Simulation summary

Fe2RhIr5Zr8 (#8) was studied in hybrid DFT (HSE06), where its density of electronic states g(E) within roughly 0.4 eV on either side of the Fermi level equals 0.537 states/eV per atom. C7H7N5O2S (#2) (at 1.5 GPa) was studied in rVV10, where its lowest zone-center optical phonon frequency (negative if imaginary) equals 47.78 cm-1. Within r²SCAN+D3(BJ), CS2 (#136) (at 1.5 GPa) is found to have a lattice parameter along the a axis of 4.943 Å, a length of lattice vector c of 5.630 Å, a theoretical density of 1.838 g/cm^3, a mean nearest-neighbour distance of 1.548 Å and a shortest C nearest-neighbor distance of 1.548 Å. Experiment gives CS2 (Cmce) at ambient pressure a density of 1.554 g/cm³. Within DFT (r2SCAN), Sr2PbO4 (P21/c) is found to have an E_f of -2.2 eV per atom. As measured, Sr2PbO4 (Pbam) has a formation enthalpy of -1565 kJ/mol (powder, 298.15 K, isoperibol solution calorimetry in 6M HCl). Pt2SnZrS8 (#12) (on the lattice of TiSnPt2S8) was studied in DFT (r2SCAN) (remark: doubtful), where its harmonic mean of the directional hole effective masses equals 0.837 mₑ. Bi2NiCs2 (#63) was studied in PET-OMat-S (machine-learned potential), where its bulk elastic modulus equals 12 GPa. Within MACE-MPA-0 (machine-learned potential), hexagonal FeGe (P6/mmm) (+1.5% uniaxial strain along [0001]) is found to have a strain energy of 2.324 meV atom⁻¹ and a uniaxial stress σ (positive in tension) of 3.431 GPa. TiSi3NbC5 (#156) was studied in DFT (LDA) (remark: doubtful: it includes the strain energy of another functional's geometry), where its E_f equals -0.1 eV per atom. Within PET-OMAD-S (machine-learned potential), Ta3Cu2Al4 (C2/m) (remark: without LO-TO splitting) is found to have a top zone-centre optical mode of 436 cm-1. C14H8ClNO2 (#19) (at 3 GPa) was studied in r²SCAN+D4, where its V/N equals 9 Å³/atom. As measured, C14H8ClNO2 (P212121) at ambient pressure has a volume of 10.99 Å³/atom (294 K, diffraction). C8H6Se2 (#14) was studied in r²SCAN+D4, where its V/N equals 12 Å³/atom. Ca3MgO (Pm-3m) was studied in hybrid DFT (HSE06) (remark: without LO-TO splitting), where its top zone-centre optical mode equals 261 cm-1. Within DFT (PBEsol), Ru3Mo2 (#156) (+1.5% uniaxial strain along [0001]) is found to have a V/N of 14 Å³/atom. Within HSE06+D3, C10H14MgN4O8 (#2) is found to have a calculated E_g^dir of 4.834 eV. Zr4Cu3Ni5Sn4 (P-43m) was studied in vdW-DF2, where its density of electronic states g(E) within roughly 0.4 eV on either side of the Fermi level equals 0.397 states/eV per atom. In2BiLaO6 (#31) was studied in DFT (r2SCAN), where its electron effective mass equals 0.97 mₑ.